Calculated properties

According to r2SCAN meta-GGA, Cd3BN3 (space group P4/mmm, No. 123) (-1% axial strain in the [100] direction) has a volume per atom of 13.4 Å³/atom.
According to r2SCAN meta-GGA, ordered Sn0.125Si0.875 (space group Amm2, No. 38) has a lattice parameter along the a axis of 3.940 angstrom, a unit cell dimension b of 7.895 angstrom, a length of lattice vector c of 11.18 angstrom, a ρ_calc of 3.011 g/cm3 and an average nearest-neighbor distance of 2.381 angstrom.
According to LAK, NbMn2Al (space group Fm-3m, No. 225) (keeping the NbRu2Al lattice) has a total magnetic moment per atom of 1.34 μ_B/atom.
According to DFT (PBE), Ta2MoLi (space group Fm-3m, No. 225) (keeping the Ta2MoZn lattice) has a Fermi-level density of states of 0.835 states/eV per atom.
At the PBEsol+D3(BJ) level, AgInPBr (space group P2/m, No. 10) (remark: doubtful: it includes the strain energy of another functional's geometry) shows an E_f of -0.21 eV per atom.
According to DFT-LDA, Ga3PAs2 (space group Cc, No. 9) ((010) in-plane biaxial strain of +1.5%) has a mh* (harmonic average over directions) of 0.101 m0, an E_strained − E_unstrained of 4.999 meV atom⁻¹ and a mean in-plane stress (negative in compression) of 2.478 GPa.
According to rVV10, CuH4CoO4 (space group P-1) (+1.6% uniaxial strain along [100]) has a longest center-to-vertex distance in the Cu coordination polyhedron of 2.025 angstrom and a mean lateral strain ε_lat of -0.537 %.
According to PET-MAD-S 1.6 (machine-learned potential), In4Al2As5Sb (space group Cm, No. 8) has an E_f of -0.38 eV per atom.
At the PET-OMat-S+D3(BJ) (machine-learned potential) level, Cd2HgSe3 (space group P3m1) shows a bulk modulus B of 49 GPa.
According to r2SCAN meta-GGA, ZrTa3Nb4N8 (space group P3m1, No. 156) (P = 6 GPa) has a volume per atom of 10.6 Å³/atom.
At the DFT (PBE) level, ordered Ta0.5Nb0.5S4 (space group P422, No. 89) shows an E_f of -0.54 eV per atom.
In experiments on SnO2 (P42/mnm), the volume is 11.91 Å³/atom (diffraction). According to DFT-LDA, stannic oxide (SnO2) (space group P4_2/nmc, No. 137) has a volume per atom of 11.2 Å³/atom.
According to PBE+D3(BJ), ZrPbTe4 (space group Cmc2_1, No. 36) has an electronic density of states near the Fermi level (within about 0.4 eV) of 0.191 states/eV per atom.
Measurements on WSe2 (P63/mmc) find a = 3.286 Å (synchrotron powder XRD) and a density of 9.32 g/cm³. At the PBE+D3(BJ) level, 2H-tungsten(IV) selenide (space group P6_3/mmc, No. 194) shows a lattice parameter along the a axis of 3.277 angstrom, a length of lattice vector c of 12.77 angstrom, a ρ_calc of 9.553 g/cm3, an average nearest-neighbor distance of 2.534 angstrom, a distance from selenium to the closest atom in its first coordination shell of 2.534 angstrom and a longest center-to-vertex distance in the Se coordination polyhedron of 2.534 angstrom.
At the DFT-LDA level, nitrate of potash phase IV (space group Pnma, No. 62) ((001) in-plane biaxial strain of +1%) shows an E_strained − E_unstrained of 0.046 meV atom⁻¹ and a mean in-plane stress (negative in compression) of 0.370 GPa.
According to PET-OMat-S (machine-learned potential), Hf3CrC2N2 (space group P4mm, No. 99) ((001) in-plane biaxial strain of +0.5%) has a volume per atom of 11.7 Å³/atom.
At the PBE+U level, Cs2LiFeF6 (space group P-3m1, No. 164) shows a lowest Γ-point phonon frequency excluding acoustic modes (imaginary reported as negative) of 42.20 cm-1.
At the MACE-MPA-0+D3(BJ) (machine-learned potential) level, HfSSe (space group P2/m, No. 10) ((100) in-plane biaxial strain of -1.5%) shows a volume per atom of 22.1 Å³/atom.
According to rev-vdW-DF2, AlBN2 (space group Pmma, No. 51) (P = 3 GPa) has a lattice parameter along the a axis of 6.272 angstrom, a unit cell dimension b of 2.735 angstrom, a length of lattice vector c of 5.011 angstrom, a ρ_calc of 2.543 g/cm3, an average nearest-neighbor distance of 1.538 angstrom and a distance from nitrogen to the closest atom in its first coordination shell of 1.435 angstrom.
According to DFT (PBE), tungsten triselenide (WSe3) (space group P6/mmm, No. 191) has a ρ_calc of 5.322 g/cm3, an average nearest-neighbor distance of 2.478 angstrom, a lattice parameter along the a axis of 9.611 angstrom, a length of lattice vector c of 4.924 angstrom and a Se-site bond length averaged over the 2 nearest neighbours of 2.484 angstrom.
According to r2SCAN meta-GGA, ZrNbAg2 (space group Amm2, No. 38) has an E_f of 0.17 eV per atom.
At the MACE-MPA-0 (machine-learned potential) level, ScBiAl2O6 (space group R3, No. 146) shows an arithmetic mean of the Voigt and Reuss shear moduli of 86.04 GPa, an E_Hill of 216.3 GPa, a C11 of 320.6 GPa, a C12 of 135.0 GPa, a C13 of 66.19 GPa and a C33 of 211.4 GPa.
Experiment gives LaScO3 (Pnma) a volume of 13.31 Å³/atom (diffraction). At the DFT (PBE) level, lanthanum scandium oxide (LaScO3) (space group P3m1, No. 156) shows a volume per atom of 14.2 Å³/atom.
According to HSE06 hybrid DFT, KAlTi2O6 (space group P4/mmm) (on the lattice of KScTi2O6) has a calculated smallest direct gap of 2.421 eV.
At the HSE06@PBE level, GeSi2O6 (space group C2, No. 5) ((100) in-plane biaxial strain of +1.6%) shows a calculated smallest direct gap of 6.847 eV.
According to DFT (PBE), AuCoSe2 (space group Amm2, No. 38) has an electronic density of states near the Fermi level (within about 0.4 eV) of 0.786 states/eV per atom, a spin polarization near the Fermi level of -47.54 % and a largest single-site spin moment (m_max) of 2.015 μB.
According to rVV10, a 2D form of lead(II) selenide (PbSe) (uniaxial strain εyy = +1%, y in-plane and ⊥ shortest lattice vector) has an ionization potential of 4.63 eV.
At the DFT (PBEsol) level, Zn3WN4 (space group Pm, No. 6) shows a relative energy vs. Pmn21 ordering of 177.2 meV atom⁻¹.
At the DFT (PBE) level, a sheet of GeSnSe4 (+3.2% biaxial strain in its plane) shows an average nearest-neighbor distance of 2.662 angstrom, a thickness t measured between outermost atomic centres of 3.063 angstrom, a distance from tin to the closest atom in its first coordination shell of 2.756 angstrom and a longest center-to-vertex distance in the Sn coordination polyhedron of 2.770 angstrom.
At the DFT (PBEsol) level, TiTa2Al9 (space group Fmmm, No. 69) ((001) in-plane biaxial strain of +0.5%) shows a lattice parameter along the a axis of 5.433 angstrom, a unit cell dimension b of 8.575 angstrom, a length of lattice vector c of 16.19 angstrom, a ρ_calc of 5.746 g/cm3, an average nearest-neighbor distance of 2.692 angstrom and a distance from titanium to the closest atom in its first coordination shell of 2.671 angstrom.
At the DFT-LDA level, Zn4SSeTe2 (space group P-42m) shows a lowest Γ-point phonon frequency excluding acoustic modes (imaginary reported as negative) of 50.76 cm-1.
At the DFT (PBE) level, YLuO3 (space group P3m1, No. 156) ((11-20) in-plane biaxial strain of -1%) shows an out-of-plane strain ε⊥ for the (11-20) orientation of 0.976 %.